DFT results

formula & symmetry & case & experiment & functional & remark & mean electron mass [m_e] \\
\hline
YGaB2O6 & R-3 & - & - & LDA & - & 0.70 \\
lead molybdenum oxide (PbMoO$_4$) & I4$_1$/amd & at the lattice parameters of BaMoO$_4$ & - & PBEsol & - & 0.91 \\
Ba$_2$SrHf$_3$O$_9$ & P4/mmm & - & - & SCAN & - & 0.48 \\
InGaP2 & P3m1 & +3% biaxial strain in the (0001) plane, other dimensions held & InGaP2 (alloy, F-43m): electron mass = 0.092 m_e (film, optically detected cyclotron resonance) & GLLB-SC & - & 0.17 \\
Cd$_2$Zr$_3$O$_8$ & C2/m & ε$_{biax}$ = +0.5% in the (010) plane & - & PBEsol & - & 0.47 \\
K$_2$CuAuI$_6$ & I4/mmm & - & - & PBEsol & - & 0.23 \\
B3 beryllium telluride & - & - & - & HSE06 & - & 0.34 \\
BaAg$_2$SiTe$_3$Se & Cmm2 & - & - & TASK & - & 0.26 \\
NbSeSH & R3m & under uniaxial strain of -4.5% in the [11-20] direction & - & LDA & doubtful & 0.63 \\
Cd$_3$P$_2$O$_8$ & P-1 & - & - & PBEsol & - & 0.39 \\
SnZrO$_3$ & P4mm & under uniaxial strain of +0.5% in the [110] direction & - & PBEsol & - & 0.33 \\
Sc$_2$YAlN$_4$ & Cm & - & - & PBEsol & doubtful: the gap is so narrow that the bands may be inverted & 0.25 \\
Li$_3$AuI$_4$ & Amm2 & at the lattice parameters of Li$_3$AgI$_4$ & - & rev-vdW-DF2 & - & 0.24 \\
Ba$_2$SrIn$_2$As$_4$ & C2/m & - & - & r²SCAN & - & 0.25 \\
InAl$_6$P$_7$ & R3m & under uniaxial strain of -1% in the [11-20] direction & - & PBEsol & - & 0.33 \\
ordered AlP$_{0.125}$As$_{0.375}$Sb$_{0.5}$ & C2 & +1.5% [010] uniaxial strain, lateral dimensions fixed & - & optB88-vdW & - & 0.34 \\